DFT results

IrCoSi2 (space group P21) was studied in MACE-MPA-0 (machine-learned potential), where its shear modulus (Hill average) equals 109.0 GPa and its Young's modulus (Hill average) equals 287.9 GPa.
Zr3TiO8 (space group Amm2) was studied in DFT (PBEsol) (remark: doubtful), where its hole mass (harmonic mean over directions) equals 1.657 m_e.
K2Na2OBr2 (space group I4/mmm) was studied in PBE+D3(BJ), where its density equals 2.576 g/cm³, its mean distance to the nearest neighbour equals 2.484 Å, its lattice constant a equals 5.177 Å, its lattice constant c equals 14.43 Å and its mean distance from the K site to its 2 nearest neighbours equals 2.588 Å.
C15 CaPd2 (space group Fd-3m) was studied in AM05, where its bulk modulus equals 111 GPa.
Within DFT (PBE), La6Rh4Co13 (space group Im-3m) is found to have a magnetic moment of 0.8 μB/atom.
Within WC, ScPtSn2 (space group P4/mmm) is found to have a density of states within about 0.2 eV of the Fermi level of 0.486 states/eV per atom.
CoPt (space group P6_3/mmc) (spins alternating (10-10) planes) was studied in DFT (PBEsol), where its magnetic moment equals 0.0 μB/atom. In experiments on CoPt (tetragonal, P4/mmm), the saturation moment per atom is 1.18 μB (low temperature).
TiGaSb (space group Fdd2) (+2.4% biaxial strain in the (010) plane) was studied in DFT (LDA), where its density of states within about 0.2 eV of the Fermi level equals 0.386 states/eV per atom, its energy relative to the unstrained cell equals 11.86 meV/atom and its mean in-plane stress, positive in tension equals 4.305 GPa.
Nd2MnO4 (space group I4/mmm) was studied in DFT (PBE), where its formation energy equals -2.7 eV/atom.
Cu3In2GaO6 (space group P-3m1) was studied in DFT (PBEsol), where its formation energy equals -1.2 eV/atom.
Within GW (G₀W₀@PBE), PbTiO3 (lead titanate) (space group R3m) (+2% uniaxial strain along [0001]) is found to have a calculated band gap of 3.7 eV.
A 2D form of GeS (germanium monosulfide) (+1% biaxial strain in its plane) was studied in MACE-MPA-0 (machine-learned potential) (remark: without LO-TO splitting), where its highest zone-center phonon equals 305 cm-1.
LiPb (space group P4/mmm) was studied in WC, where its calculated band gap equals 0.0 eV.
Within DFT (PBEsol), CdZnPbGeO6 (space group R3) (on the lattice of CdZnSnGeO6) is found to have an electron effective mass of 0.16 m_e.
Within rigid-ion Morse (force field), SrTiO3 (space group Imma) (-1.5% uniaxial strain along [100]) (remark: doubtful) is found to have a volume of 12 Å³/atom. Measurements on unstrained SrTiO3 (Pm-3m) find a volume of 11.85 Å³/atom (diffraction).
Within DFT (PBEsol), K5SnAs3 (space group P2_1/c) (+0.5% biaxial strain in the (001) plane) is found to have a longest distance from As to its first shell of neighbours of 2.725 Å.
ScMg3 (space group Pm-3m) was studied in PET-OMat-S (machine-learned potential), where its shear modulus (Hill average) equals 16.19 GPa, its Young's modulus (Hill average) equals 42.91 GPa, its elastic constant C11 equals 46.18 GPa, its elastic constant C12 equals 38.32 GPa, its elastic constant C44 equals 37.20 GPa and its Poisson's ratio (Hill average) equals 0.325.
Within DFT (PBEsol), Rb2Ca2AsSb (space group P4mm) is found to have an electron effective mass of 0.22 m_e.
Within DFT (PBE), Mn2Cu3In (space group Cmc2_1) is found to have a volume of 15 Å³/atom.
MoReS2Se2 (space group P-6m2) was studied in rev-vdW-DF2, where its density of states within about 0.2 eV of the Fermi level equals 0.508 states/eV per atom.
Within MS2, HfC (hafnium carbide) (space group P6_3mc) is found to have a volume of 14 Å³/atom.
Within HSEsol, Al4P2AsSb (space group Pm) is found to have a calculated smallest direct gap of 1.285 eV.
Within PBE+D3(BJ), Sn5S3Se7 (space group Cm) (+3.6% shear strain between [010] and [100]) is found to have an energy relative to the unstrained cell of 3.310 meV/atom and a shear stress of 1.194 GPa.
Within DFT (PBE), PbFCl-type zirconium oxysulfide (-0.75% biaxial strain in the (001) plane) is found to have a hole mass (harmonic mean over directions) of 0.487 m_e, an energy relative to the unstrained cell of 1.592 meV/atom and a mean in-plane stress, positive in tension of -2.364 GPa.